Computed values

r2SCAN+D3(BJ) run on CsCl-type RbI finished: atomic volume = 42 Å³/atom; vs experimental value: RbI (Fm-3m): volume = 49.21 Å³/atom (diffraction)
PET-OMAD-S (machine-learned potential) run on α2-Ti₃Al, pressure: 4.5 GPa finished: atomic volume = 16 Å³/atom; vs experimental value: Ti3Al (P63/mmc) at ambient pressure: volume = 16.72 Å³/atom (300 K, diffraction)
PET-OMat-S (machine-learned potential) run on LaH3 in Fm-3m finished: atomic volume = 11 Å³/atom
DFT (PBEsol) run on stishovite (SiO₂), +1% [110] uniaxial strain finished: atomic volume = 8 Å³/atom; vs experimental value: unstrained SiO2 (P42/mnm): volume = 7.75 Å³/atom (diffraction)
DFT (r2SCAN) run on GaBAsSb in R3m, +2.4% biaxial strain in the (0001) plane finished: atomic volume = 21 Å³/atom
PET-OMAD-S (machine-learned potential) run on ordered Zn₀.₇₅Cd₀.₂₅O in Pm3̄m finished: atomic volume = 11 Å³/atom
DFT (r2SCAN) run on alpha-WC finished: atomic volume = 10 Å³/atom; vs experimental value: volume = 10.38 Å³/atom (diffraction)
BLYP+D3 run on CsO in Immm, +1.2% isotropic strain within the (001) plane finished: atomic volume = 29 Å³/atom; vs experimental value: unstrained CsO (Immm): volume = 26.11 Å³/atom (diffraction)
PET-MAD-S 1.6 (machine-learned potential) run on CSi₃ in R3m finished: atomic volume = 15 Å³/atom
SevenNet-0 (machine-learned potential) run on ordered IrGe₀.₅Si₀.₅ in Fm3̄m finished: atomic volume = 14 Å³/atom
PET-OMat-S (machine-learned potential) run on HfMo₂ in Fd3̄m finished: atomic volume = 18 Å³/atom; vs experimental value: volume = 17.90 Å³/atom (diffraction)
PET-OMat-S (machine-learned potential) run on antifluorite Li₂Te in Fm3̄m, pressure: 3 GPa finished: atomic volume = 21 Å³/atom; vs experimental value: Li2Te (Fm-3m) at ambient pressure: volume = 22.93 Å³/atom (diffraction)
DFT (PBEsol) run on iron pyrite (FeS₂) finished: atomic volume = 13 Å³/atom; vs experimental value: volume = 13.24 Å³/atom (diffraction)
PET-OMAD-S (machine-learned potential) run on ZrIn₃N₄ in Pm3̄m finished: atomic volume = 13 Å³/atom
PBE+D3(BJ) run on fluorite-type SrF₂, -1.6% isotropic strain within the (001) plane finished: atomic volume = 16 Å³/atom; vs experimental value: unstrained SrF2 (Fm-3m): volume = 16.26 Å³/atom (diffraction)
DFT (PBEsol) run on YZn in R-3m finished: atomic volume = 22 Å³/atom; vs experimental value: YZn (Pm-3m): volume = 22.56 Å³/atom (diffraction)